According to r²SCAN, a neutral O vacancy in Sr2Cu2ZnO2S2 [I4/mmm] (O-rich) has an unrelaxed E_form of 5.24 eV and a net magnetic moment change Δμ of 0.0 μB.
At the r²SCAN level, an orthorhombic VZrP(210) slab [Pnma] (outermost layer P, subsurface Zr) shows a vacuum work function of 3.9 eV.
According to HSE, the (011) surface of CsBi2Br7 [P-1] (ending in 2 Br over CsBr, from the bulk band edges) has an electron affinity (EA) of 3.5 eV.
At the HSE level, the F interstitial paired with Mg at the Hf position in monoclinic hafnium dioxide (remark: Mg_Hf–F_i(-1) can rearrange into a lower defect; Mg_Hf–F_i can rearrange into a lower defect) shows a total magnetic moment in charge state -1 of 0 μB.
According to r²SCAN, interstitial H next to interstitial O in diamond cubic Si [Fd-3m] has a metastable donor level (+/0) above Ev of 0.64 eV and a metastable acceptor level (0/-) above Ev of 0.32 eV.
At the r²SCAN level, tetragonal strontium iron rhenium oxide shows a magnetisation μ0M of 0.29 T and a P(EF) of -100 %. Measurements on Sr2FeReO6 (I4/m) find a saturation moment per atom of 0.323 μB (polycrystal, 4 K, extraction magnetometry at 30 T).
At the HSE level, an oxygen–hafnium divacancy in monoclinic hafnium zirconate (HfZrO4) [Pc] (long-range-ordered alloy) (remark: v_Hf–v_O(-6) may not be converged) shows a total magnetic moment in charge state -6 of 0 μB.
According to r2SCAN with HSE06 band edges, Fe on Cu's site in KBi2CuS4 [Cmc21] (remark: further charges may be stable) has a double donor level (2+/+) above Ev of 0.87 eV, a double donor level (2+/+) below Ec of 0.63 eV, a donor level (+/0) above Ev of 1.47 eV and a donor level (+/0) below Ec of 0.03 eV.
At the r2SCAN+rVV10 level, a 1T-tin(IV) selenide(01-13) slab (outermost layer Se, subsurface Sn) shows an outward relaxation of surface Se atoms relative to the slab center of -0.11 Å.
According to r2SCAN with HSE06 band edges, N at the Se position in tetragonal Ga3CuAs2Se2 [P-4m2] has an acceptor level (0/-) above Ev of 0.14 eV and an acceptor level (0/-) below Ec of 0.83 eV.
According to r²SCAN, the neutral In vacancy in hexagonal In2Ca [P63/mmc] (indium-rich environment) has an unrelaxed E_form of 1.99 eV.
According to PBE0, Al on In's site next to Mg on In's site in bixbyite In2O3 [Ia-3] (remark: the host may rearrange around Al_In–Mg_In(+1); the host may rearrange around Al_In–Mg_In(+2)) has a double donor level (2+/+) above Ev of 0.63 eV.
At the HSE level, the (100) surface of Gd2Mo2O7 [I41/a] (ending in half a plane of O over half a plane of GdMo, half a plane of O and GdMoO3, from the bulk band edges) shows an electron affinity (EA) of 3.1 eV.
According to r2SCAN with HSE06 band edges, the H vacancy in hexagonal HfK2H6 [P-62m] (3g position (0.69, 0, 0.5), host decomposition products as atomic reservoirs) has an energy of defect formation with the Fermi level at the gap centre of 0.35 eV.
At the r2SCAN with HSE06 band edges level, Sb at the Te position in trigonal SnSrTeO6 [P312] (under the most favorable growth conditions for the defect) (remark: further charges may be stable) shows an energy of defect formation with the Fermi level at the gap centre of 1.23 eV.
At the HSE level, an orthorhombic AlInN2(100) slab [Pmc21] (outermost layer AlN, subsurface InN, from the bulk band edges) shows an E_vac − E_VBM of 6.6 eV.
According to r²SCAN, a self-trapped electron in YVO4 [Cmcm] has an energy gain upon self-trapping of 0.65 eV, a level depth from the CBM (E_CBM − E) of 1.73 eV, a lattice distortion energy of 1.08 eV and a barrier height for site-to-site hopping of 0.37 eV.
At the r2SCAN with HSE06 band edges level, As at the Sb position in orthorhombic zinc monoantimonide [Pbca] (under the most favorable growth conditions for the defect) (remark: further charges may be stable) shows a formation energy at the VBM for charge state 0 of 0.36 eV and a formation energy at the VBM for charge state -2 of 1.56 eV.
At the r2SCAN+rVV10 with HSE06 band edges level, the Mg vacancy in tetragonal Zn2CdMgTe4 [I-42m] (remark: further charges may be stable) shows a transition level (2+/0) above Ev of 0.07 eV, a transition level (2+/0) below Ec of 2.16 eV, a double acceptor level (-/2-) above Ev of 0.84 eV and a double acceptor level (-/2-) below Ec of 1.40 eV.
At the r2SCAN+U+rVV10 level, an orthorhombic CoCl2·H2O(010) slab [Pna21] (outermost layer H, subsurface O) shows a local magnetic moment of the topmost Co atoms of 2.59 μB.
According to r²SCAN, a trigonal Ag3O(10-11) slab [P-31m] (outermost layer Ag, subsurface O) has an azimuthally averaged tensile surface stress of 1.3 N/m.
According to r2SCAN with HSE06 band edges, Fe at the Zn position in zinc(II) selenide (ZnSe) has a number of unpaired electrons in the +1 charge state of 5, a number of unpaired electrons in the 0 charge state of 4 and a number of unpaired electrons in the -1 charge state of 3.
At the HSE level, the (110) surface of ZnMnAl4Se8 [P-4] (ending in ZnAlSe2 (out of ZnMnAl2Se4) over Al2Se4, from the bulk band edges) shows an electron affinity (EA) of 3.7 eV.
According to r²SCAN, a random substitutional alloy of Cu2Hg0.5Mn0.5SiSe4 [Pmn21] has an average magnitude of the local Mn spin moment (atomic spheres) of 4.28 μB.